DFT results

With PET-OMAD-S (machine-learned potential), we obtain for HfTiC2 (P4/mmm) a formation energy of -0.90 eV atom⁻¹. Calculations on tetragonal Ag₅Cl₄Br (I4/mmm, No. 139) with PBE+D3(BJ) (remark: doubtful: it includes the strain energy of another functional's geometry) yield a formation energy of -0.46 eV atom⁻¹. Calculations on monoclinic TiFe₂ (C2/m, No. 12) with DFT-PBEsol (remark: not the ground state) yield a formation energy of -0.07 eV atom⁻¹. Experiment gives TiFe2 (P63/mmc) a formation enthalpy of -87.446 kJ/mol, or -0.30211 eV/atom (298 K). With PBE+D3(BJ), we obtain for monoclinic Sn₃PtSe₈ (C2/m, No. 12) a formation energy of -0.37 eV atom⁻¹. With PET-OMat-S (machine-learned potential), we obtain for tetragonal SiSe₂ (I4̄2d, No. 122) (remark: doubtful: it includes the strain energy of another functional's geometry) a formation energy of -0.40 eV atom⁻¹. As measured, SiSe2 (Ibam) has a formation enthalpy of -180 kJ/mol (298 K, thermochemical tables). With DFT-r2SCAN, we obtain for tetragonal Sc₃AlN₄ (P4/mmm, No. 123) a formation energy of -1.91 eV atom⁻¹. With PET-OMAD-S (machine-learned potential), we obtain for rock-salt RbCl (Fm3̄m, No. 225) a formation energy of -1.98 eV atom⁻¹. Experimentally, it has a formation enthalpy of -430.5 kJ/mol (298 K, thermochemical table). With MACE-MPA-0 (machine-learned potential), we obtain for cubic CdCuGa₄O₈ (F4̄3m, No. 216) a formation energy of -1.68 eV atom⁻¹. With PBE+D3, we obtain for tetragonal In₂Al₅P₇ (I4̄m2, No. 119) (remark: doubtful: it includes the strain energy of another functional's geometry) a formation energy of -0.54 eV atom⁻¹. With rSCAN, we obtain for trigonal Zn₃S₂Se (P3m1, No. 156) a formation energy of -0.93 eV atom⁻¹. With MACE-MPA-0 (machine-learned potential), we obtain for tetragonal PbRuO₂S (P4/mmm, No. 123) a formation energy of -0.59 eV atom⁻¹. Calculations on V2SnPbH2 (Pmm2) with DFT-PBEsol yield a formation energy of 0.05 eV atom⁻¹. Calculations on Fe3Zn6Al4 (P63/mmc) with DFT-PBE yield a formation energy of -0.12 eV atom⁻¹. Calculations on cubic Na₆NI₃ (Fm3̄m, No. 225) with optB88-vdW (remark: doubtful: it includes the strain energy of another functional's geometry) yield a formation energy of -0.91 eV atom⁻¹. Calculations on orthorhombic YGa₇N₈ (Cmmm, No. 65) with DFT-PBE (remark: doubtful: it includes the strain energy of another functional's geometry) yield a formation energy of -0.35 eV atom⁻¹. Calculations on ErVC2 (R-3m) with DFT-r2SCAN yield a formation energy of -0.51 eV atom⁻¹.